Simulation summary

MS2 predicts that Pd10InHgSe2 (I4/mmm) (+2% biaxial strain in the (001) plane) has a density of states within about 0.4 eV of the Fermi level of 0.372 states/eV per atom.

r²SCAN gives Sr4Mg4SnPb3 (Pm) (on the lattice of Sr4Mg4Ga3Sn) a density of states within about 0.4 eV of the Fermi level of 0.115 states/eV per atom.

TASK gives trigonal CuPbF6 (P-31c, #163) a density of states within about 0.4 eV of the Fermi level of 0.275 states/eV per atom, a spin polarisation near the Fermi level of -99.91 % and a largest spin moment on one atom of 0.834 μB.

EV93 gives tetragonal Co3Ga2Al (I4/mmm, #139) a density of states within about 0.4 eV of the Fermi level of 0.572 states/eV per atom.

WC gives orthorhombic FeGaIn (Pmmm, #47) (no spin) a density of states within about 0.4 eV of the Fermi level of 0.781 states/eV per atom.

HSE12s gives triclinic Sn4SbAs2 (P1, #1) a density of states within about 0.4 eV of the Fermi level of 0.306 states/eV per atom.

HSE predicts that monoclinic Hf5Ti3Cr6 (Pm, #6) has a density of states within about 0.4 eV of the Fermi level of 0.770 states/eV per atom.

r2SCAN+rVV10 predicts that Re3WTe2S2Se4 (Pm) has a density of states within about 0.4 eV of the Fermi level of 0.342 states/eV per atom.

GGA-PBEsol gives Sc2TeSe (Cm) a density of states within about 0.4 eV of the Fermi level of 0.649 states/eV per atom and an energy relative to the R3m order with 40% unlike pairs of 92.04 meV/atom.

GGA-PBEsol predicts that trigonal Ti3ZrIn2C2 (P-3m1, #164) (on the lattice of Hf3ZrIn2C2) has a density of states within about 0.4 eV of the Fermi level of 0.418 states/eV per atom.

optPBE-vdW gives Co2Ag2CuIr (C2/m) a density of states within about 0.4 eV of the Fermi level of 0.962 states/eV per atom, a spin polarisation near the Fermi level of -54.50 % and a largest spin moment on one atom of 1.773 μB.

rev-vdW-DF2 gives monoclinic Mo3VS2Se6 (Pm, #6) (+2.4% biaxial strain in the (001) plane) a density of states within about 0.4 eV of the Fermi level of 0.336 states/eV per atom, an energy relative to the unstrained cell of 13.97 meV/atom and a mean in-plane stress, positive in tension of 4.673 GPa.

GGA-PBEsol predicts that orthorhombic Zr4VMo5Ir2 (Amm2, #38) (+1.2% shear strain between [100] and [001]) has a density of states within about 0.4 eV of the Fermi level of 0.820 states/eV per atom, an energy relative to the unstrained cell of 0.504 meV/atom and a shear stress of 0.786 GPa.

HSE predicts that Pd3Cd7 (Im-3m) (remark: doubtful) has a density of states within about 0.4 eV of the Fermi level of 0.313 states/eV per atom.

HSE predicts that Fe8Pt6CoPd (P-1) has a density of states within about 0.4 eV of the Fermi level of 0.217 states/eV per atom, a spin polarisation near the Fermi level of -20.89 % and a largest spin moment on one atom of 3.574 μB.

r2SCAN+D4 gives orthorhombic La4In5Te13 (Pbam, #55) a density of states within about 0.4 eV of the Fermi level of 0.172 states/eV per atom.

r²SCAN predicts that orthorhombic Cu3AsS4 (Amm2, #38) has a density of states within about 0.4 eV of the Fermi level of 0.500 states/eV per atom and an energy relative to the I-42m order of 85.97 meV/atom.

OFR2 predicts that La2IrO5 (I4/m) has a density of states within about 0.4 eV of the Fermi level of 0.605 states/eV per atom.

r2SCAN-L predicts that monoclinic NiVO4 (P2/c, #13) has a density of states within about 0.4 eV of the Fermi level of 0.330 states/eV per atom, a spin polarisation near the Fermi level of 74.79 % and a largest spin moment on one atom of 0.807 μB.

vdW-DF-cx predicts that triclinic MnPd4Au (P-1, #2) has a density of states within about 0.4 eV of the Fermi level of 0.829 states/eV per atom and a largest spin moment on one atom of 3.816 μB.

r2SCAN-L predicts that tetragonal Sc2In3B2N7 (I4mm, #107) has a density of states within about 0.4 eV of the Fermi level of 0.287 states/eV per atom.

GGA-PBEsol predicts that orthorhombic Pt2Ni2AgRu3 (Amm2, #38) (remark: doubtful: it relaxed to a cell whose proportions differ from the given one's by over 8%) has a density of states within about 0.4 eV of the Fermi level of 1.367 states/eV per atom and an energy relative to the I4mm order of -60.53 meV/atom.

HSE gives BaZn2 (Imma) a density of states within about 0.4 eV of the Fermi level of 0.601 states/eV per atom, a shear modulus (Hill average) of 7.36 GPa, a Young's modulus (Hill average) of 20.24 GPa, a Poisson's ratio (Hill average) of 0.375, a longitudinal speed of sound in a polycrystal of 2.590 km/s and a transverse speed of sound in a polycrystal of 1.157 km/s.

BLYP predicts that orthorhombic HfIrSn (Pnma, #62) has a density of states within about 0.4 eV of the Fermi level of 0.478 states/eV per atom.

GGA-PBEsol gives monoclinic BaSrCdLaTe4 (P2/m, #10) (remark: doubtful: the average over energy may be far from the value at the Fermi level itself, and can even change the other way) a density of states within about 0.4 eV of the Fermi level of 0.451 states/eV per atom.

r²SCAN predicts that monoclinic AgGe2Te3 (C2/c, #15) (+1% biaxial strain in the (010) plane) has a density of states within about 0.4 eV of the Fermi level of 0.434 states/eV per atom, an energy relative to the unstrained cell of 1.347 meV/atom and a mean in-plane stress, positive in tension of 0.936 GPa.

r2SCAN-L predicts that tetragonal Cr5B3 (I4/mcm, #140) (at 12 GPa) has a density of states within about 0.4 eV of the Fermi level of 0.780 states/eV per atom.

LAK gives trigonal Ga3B2SbN3As3 (P31m, #157) (at 4.5 GPa) a density of states within about 0.4 eV of the Fermi level of 0.199 states/eV per atom.

GGA-PBEsol gives TiAlRu (Pmma) a density of states within about 0.4 eV of the Fermi level of 0.660 states/eV per atom, a shear modulus (Hill average) of 65.18 GPa, a Young's modulus (Hill average) of 171.0 GPa, a Poisson's ratio (Hill average) of 0.311, a longitudinal speed of sound in a polycrystal of 6.013 km/s and a transverse speed of sound in a polycrystal of 3.146 km/s.

TM predicts that orthorhombic MnAu2Al (Pmmm, #47) (on the lattice of MnAu2Ga) has a density of states within about 0.4 eV of the Fermi level of 0.465 states/eV per atom and a largest spin moment on one atom of 3.732 μB.

LDA gives trigonal V4ZrS10 (P-3m1, #164) (-3% biaxial strain in the (0001) plane, other dimensions held) a density of states within about 0.4 eV of the Fermi level of 0.628 states/eV per atom and a largest spin moment on one atom of 0.004 μB.

LDA predicts that UIr (P21/c) has a density of states within about 0.4 eV of the Fermi level of 2.608 states/eV per atom, a spin polarisation near the Fermi level of 26.46 % and a largest spin moment on one atom of 0.923 μB. Experiment gives it an ordered moment of 0.6 μB (for U).